{"formula": "ScTaO4", "sg": "P2/m", "case": "sheet, 1 layer", "xc": "rVV10", "calculated bandgap energy [eV]": 3.42}
{"formula": "(010)-oriented AuAsTe₄ surface", "sg": "#12", "case": "6.3 Å thick layer", "xc": "HSE06 hybrid DFT", "calculated bandgap energy [eV]": 0.24}
{"formula": "(110)-oriented CsZnBr₃ surface", "sg": "#12", "case": "7.7 Å thick layer", "xc": "HSE06 hybrid DFT", "calculated bandgap energy [eV]": 5.17}
{"formula": "(0001)-oriented Rh₂NiAl₄ surface", "sg": "#166", "case": "13.3 Å thick layer", "xc": "DFT (PBEsol)", "calculated bandgap energy [eV]": 0.00}
{"formula": "YNiP2", "sg": "I-4m2", "case": "(100) surface, 7.5 Å film", "xc": "PBEsol+DMFT", "calculated bandgap energy [eV]": 0.00}
{"formula": "MgZnC2N4", "sg": "P2/m", "xc": "GW (G₀W₀@HSE06)", "calculated bandgap energy [eV]": 4.55}
{"formula": "In4GaN5", "sg": "Imm2", "case": "(100) surface, 3.4 Å film", "xc": "SOGGA", "calculated bandgap energy [eV]": 1.22, "expt.": "Ga0.2In0.8N (alloy, P63mc): band gap = 0.98 eV (film, 10 K, photoluminescence)"}
{"formula": "TaSn3S6Se2", "sg": "Pm", "case": "sheet, 2 layers", "xc": "HSE06+D3(BJ)", "calculated bandgap energy [eV]": 0.00}
{"formula": "Cd₂SnBr₆", "sg": "#12", "case": "2D form, 1 layer thick", "xc": "GLLB-SC", "calculated bandgap energy [eV]": 4.06}
{"formula": "ZnO", "sg": "#160", "xc": "DFT-LDA", "calculated bandgap energy [eV]": 0.92, "expt.": "ZnO (wurtzite, P63mc): band gap = 3.2 eV"}
{"formula": "Sr₃PtAl₃Sn₂", "sg": "#189", "xc": "DFT-LDA", "calculated bandgap energy [eV]": 0.00}
{"formula": "(100)-oriented ordered Mg₀.₅Zn₀.₅O surface", "sg": "#51", "case": "19.1 Å thick layer", "xc": "DFT-LDA", "calculated bandgap energy [eV]": 2.36, "expt.": "Mg0.5Zn0.5O (alloy): band gap = 4.5 eV (film)"}
{"formula": "(100)-oriented BaRhIrSn₂ surface", "sg": "#129", "case": "9.2 Å thick layer", "xc": "HSE06 hybrid DFT", "calculated bandgap energy [eV]": 0.00}
{"formula": "SrCl₄", "sg": "#2", "xc": "PBEsol+D3(BJ)", "calculated bandgap energy [eV]": 2.75}
{"formula": "LaMn₂B₂", "sg": "#69", "xc": "r2SCAN meta-GGA", "calculated bandgap energy [eV]": 0.00}
{"formula": "GaAlBAs₃", "sg": "#44", "xc": "HISS", "calculated bandgap energy [eV]": 1.72}
{"formula": "(101̄0)-oriented Sc₆PtSe₂ surface", "sg": "#189", "case": "6.5 Å thick layer", "xc": "HSE12s", "calculated bandgap energy [eV]": 0.00}
{"formula": "(100)-oriented K₂TlPO₄ surface", "sg": "#44", "case": "8.5 Å thick layer", "xc": "HSE06 hybrid DFT", "calculated bandgap energy [eV]": 3.37}
{"formula": "SrCuZnGe₂", "case": "(100)-oriented film, slab thickness of about 9 Å, indexed in the ordered cell, Zn atoms nearest the surface replaced with Cd", "xc": "HSE06 hybrid DFT", "calculated bandgap energy [eV]": 0.00}
{"formula": "Ca₂Au₂Zn", "sg": "#127", "xc": "sX-LDA", "calculated bandgap energy [eV]": 0.00}
{"formula": "(101̄0)-oriented Ti₆CoSe₂ surface", "sg": "#189", "case": "5.9 Å thick layer", "xc": "r2SCAN meta-GGA", "calculated bandgap energy [eV]": 0.00}
{"formula": "VCo₃", "sg": "#221", "xc": "HSEsol", "calculated bandgap energy [eV]": 0.00}
{"formula": "CdSn4Se5", "sg": "I4/m", "case": "(110) surface, 13.2 Å film", "xc": "TM", "calculated bandgap energy [eV]": 0.57}
{"formula": "Ba₂PbCaSe₃S", "sg": "#1", "xc": "HSE06 hybrid DFT", "calculated bandgap energy [eV]": 2.73}